Computed values

With DFT (LDA), we obtain for a (010) slab of double perovskite La2MgO6Ti (11.1 Å film) a VBM depth below vacuum of 6.09 eV. With DFT-PBE, we obtain for In3PbPd12 [Im-3m, no. 229] a heat of formation of -0.38 eV per atom. Calculations on a (010) slab of O5Ta2 [Pmmn, no. 59] (19.7 Å film) with HSEsol yield a conduction band minimum below the vacuum level of 4.26 eV. Measurements on O5Ta2 (phase not stated) find an electron affinity of 3.3 eV. With DFT (LDA), we obtain for a nanosheet of AlInTe3 [Cm, no. 8] (1 layer) a VBM depth below vacuum of 5.18 eV. Calculations on AlC2Ga3O2 [Pm, no. 6] with revPBE+D3 yield a density of electronic states g(E) within roughly 0.4 eV on either side of the Fermi level of 0.107 states/eV per atom. Calculations on a (0001) film of Ru (about 13 Å thick, with Pd for the outermost Ru) with DFT-PBE yield a vacuum work function of 5.00 eV. With DFT (LDA), we obtain for As [Cmce, no. 64] a density of electronic states g(E) within roughly 0.4 eV on either side of the Fermi level of 0.135 states/eV per atom. Calculations on a (11-20) slab of GaInPSb [R3m, no. 160] (8.4 Å film) with DFT-PBEsol yield a computed band gap of 0.83 eV. With DFT (LDA), we obtain for a (110) slab of FeS4Ti2 [C2/m, no. 12] (9.5 Å film) (remark: doubtful) a density of electronic states g(E) within roughly 0.2 eV on either side of the Fermi level of 0.718 states/eV per atom. With DFT (LDA), we obtain for a sheet of CdCl2 [R-3m] (3 layers) a computed band gap of 3.42 eV. Experiment gives bulk CdCl2 (R-3m) a band gap of 6.4 eV (single crystal, near-normal-incidence reflectance). With DFT-r2SCAN, we obtain for an In substitutional on Ge (InGe) in half-Heusler GePtTi (1 in 8) (remark: doubtful: the moment doesn't fit the electron count, so bands are partly filled on this k-mesh) a total spin moment m_s of the cell of 0.647 μ_B and a maximum site-projected spin moment of 0.173 μ_B. Calculations on a (010) slab of Ge2N4Si [P21/m, no. 11] (4.6 Å film) with HSE06@PBE yield a conduction band minimum below the vacuum level of 5.26 eV. Calculations on a neutral Si vacancy defect (VSi) (next to 4 Ge) in GeSi2 [I-4m2, no. 119] (30-atom cell, Si-rich) with DFT-PBEsol yield an E_form of 2.76 eV. Calculations on a neutral Mo vacancy defect (VMo) in MoSi2 [Fmmm, no. 69] (under +0.75% of biaxial strain in the (110) plane, 27-atom cell, Si-rich) with DFT-PBE yield an E_form of 2.35 eV. With DFT-PBEsol, we obtain for Si substituting for As (site 4 of 4) in GaAlAs2 [Cm] (under -0.8% of biaxial strain in the (100) plane ({0001} on the underlying hexagonal axes), 1 in 16) a lattice parameter a of 14.97 angstrom, a unit-cell parameter b of 3.983 angstrom, a unit-cell parameter c of 6.884 angstrom, an average distance from the dopant site to its 4 nearest neighbors of 2.416 angstrom and a ΔV_atom/V_atom of 0.348 %. With PET-OMat-S (machine-learned potential), we obtain for a neutral Mg vacancy defect (VMg) (site 1 of 3) in AsMg3P [Pmm2, no. 25] (30-atom cell, from the pure elements) an E_form of 2.23 eV. Calculations on a neutral Si vacancy defect (VSi) in GeO4Si [P21, no. 4] (24-atom cell) with DFT-PBEsol yield an average outward displacement of the defect's nearest neighbors of -0.269 angstrom and a maximum host-atom displacement of 0.642 angstrom. With DFT-r2SCAN, we obtain for a (101) slab of BFe2 [I4/mcm, no. 140] (8.0 Å film) a density of electronic states g(E) within roughly 0.2 eV on either side of the Fermi level of 0.431 states/eV per atom, a spin polarization P close to the Fermi level of -31.82 % and a maximum site-projected spin moment of 2.684 μ_B. With PBE+D3(BJ), we obtain for a nanosheet of monoclinic InSe [C2/m, no. 12] (2 layers) a VBM depth below vacuum of 5.46 eV. With DFT-PBE, we obtain for Zn substituting for Al in Nb4AlC3 [P63/mmc] (25% Zn) a lattice parameter a of 3.143 angstrom, a unit-cell parameter c of 24.21 angstrom, an average distance from the dopant site to its 12 nearest neighbors of 3.006 angstrom and a ΔV_atom/V_atom of -0.163 %. With DFT (LDA), we obtain for the (001) surface of ZrTi2N3 [Immm] (4.6 Å film) a density of electronic states g(E) within roughly 0.2 eV on either side of the Fermi level of 0.552 states/eV per atom. Calculations on a (11-20) slab of NaPSn [P63mc, no. 186] (5.9 Å film) with DFT-PBE yield a VBM depth below vacuum of 4.20 eV. Calculations on As3In4P [P-43m, no. 215] with HSE03 yield a computed band gap of 0.28 eV. Calculations on a neutral Pd vacancy defect (VPd) in Cu2O4Pd [C2/c, no. 15] (28-atom cell) with DFT-r2SCAN (remark: doubtful: the moment doesn't fit the electron count, so bands are partly filled on this k-mesh) yield a total spin moment m_s of the cell of 0.991 μ_B and a maximum site-projected spin moment of 0.269 μ_B. With PET-OMat-S (machine-learned potential), we obtain for normal spinel Al2NiO4 a volume per atom of 9.7 Å3/atom. Calculations on a neutral Sn vacancy defect (VSn) in Si7Sn [P-43m, no. 215] (64-atom cell) with DFT (LDA) (remark: doubtful) yield a total spin moment m_s of the cell of 0.496 μ_B and a maximum site-projected spin moment of 0.070 μ_B. Calculations on a nanosheet of SSeZr [P3m1, no. 156] (2 layers) with PBE+D3(BJ) (remark: doubtful) yield a conduction band minimum below the vacuum level of 5.26 eV. With DFT-PBE, we obtain for Si substituting for Ge in CaPd2Ge2 [I4/mmm] (under -1.5% of biaxial strain in the (001) plane (on the ordered crystal's own axes), 1 in 10) a density of electronic states g(E) within roughly 0.4 eV on either side of the Fermi level of 0.531 states/eV per atom. With DFT-PBE, we obtain for a (11-20) slab of IrPd [R-3m, no. 166] (6.8 Å film) a vacuum work function of 4.70 eV. With DFT-PBEsol, we obtain for a (100) slab of B2CLuNi2 [I4/mmm, no. 139] (7.0 Å film) a density of electronic states g(E) within roughly 0.2 eV on either side of the Fermi level of 0.524 states/eV per atom. With DFT-PBE, we obtain for a sheet of Sn2SiGeSe8 a heat of formation of -0.25 eV per atom. With DFT-PBE, we obtain for Al8Nb3 [C2/m, no. 12] a Nb–neighbour distance averaged over the 12 closest atoms of 2.852 angstrom.